{"compound": "LuIn3", "space_group": "Pm-3m", "method": "DFT (LDA)", "remark": "doubtful", "⟨vF⟩ [10⁵ m/s]": 7.145}
{"compound": "Sr2Ag5Zn5", "space_group": "P6mm", "system": "ε_biax = +0.5% in the (0001) plane", "method": "PW91", "theoretical energy gap [eV]": 0.00}
{"compound": "Rb4HgP2", "space_group": "R-3m", "system": "at the lattice parameters of K4HgP2", "method": "DFT (LDA)", "electron band mass [m₀]": 0.28}
{"compound": "HgMg2SeTe2", "space_group": "P3m1", "system": "ε_biax = +1.2% in the (0001) plane", "method": "PBE+D3(BJ)", "lowest zone-center optical phonon frequency (negative if imaginary) [cm-1]": 22.82}
{"compound": "ScCrGa2", "space_group": "P4/mmm", "method": "DFT (LDA)", "remark": "not the ground state", "volume per atom [Å³ per atom]": 15.1}
{"compound": "MgCdSSe", "space_group": "Pmm2", "system": "-3% biaxial strain in the (001) plane", "method": "DFT-HSE06", "theoretical energy gap [eV]": 2.66}
{"compound": "InScZnO4", "space_group": "R3m", "method": "LAK", "enthalpy of formation [eV/atom]": -2.56}
{"compound": "L12 TiPd3", "method": "DFT-PBE", "volumetric mass density [g/cm³]": 10.09, "mean nearest-neighbor separation [Å]": 2.774, "unit-cell edge length a [Å]": 3.923, "average of the 12 shortest interatomic distances from the Ti site [Å]": 2.774, "measured": "a = 3.82 Å (diffraction)"}
{"compound": "ScAl5N6", "space_group": "P3m1", "method": "PET-MAD-S 1.6 (machine-learned potential)", "enthalpy of formation [eV/atom]": -1.64}
{"compound": "CdS", "space_group": "P-6m2", "method": "DFT (LDA)", "remark": "doubtful: it includes the strain energy of another functional's geometry", "energy difference ΔE with respect to the zincblende phase [meV per atom]": 291.7}
{"compound": "Ga2AlBN4", "space_group": "Pm", "method": "DFT-PBE", "volume per atom [Å³ per atom]": 9.9}
{"compound": "RbReO4", "space_group": "I41/a", "method": "HSE06@PBE", "theoretical energy gap [eV]": 5.99}
{"compound": "MgHgZn3S5", "space_group": "R3m", "method": "DFT-PBEsol", "enthalpy of formation [eV/atom]": -0.78}
{"compound": "MoH", "space_group": "P42/mmc", "method": "DFT-PBE", "volume per atom [Å³ per atom]": 9.5}
{"compound": "CrFe2Ni", "space_group": "P4mm", "method": "DFT-PBE", "unscreened plasma frequency along c [eV]": 4.299, "(ρλ)_avg over directions [10⁻¹⁶ Ω m²]": 7.545, "in-plane ρ0 × λ (⊥ c) [10⁻¹⁶ Ω m²]": 6.626, "ρλ product along [001] [10⁻¹⁶ Ω m²]": 10.44}
{"compound": "Sc2In2AlN5", "space_group": "R3m", "system": "-2.25% uniaxial strain along [0001], other dimensions held", "method": "DFT-PBEsol", "hole conductivity effective mass (directional harmonic mean) [m₀]": 0.611, "energy relative to the unstrained structure [meV per atom]": 7.764, "stress along the uniaxial loading direction (positive for tension) [GPa]": -9.680}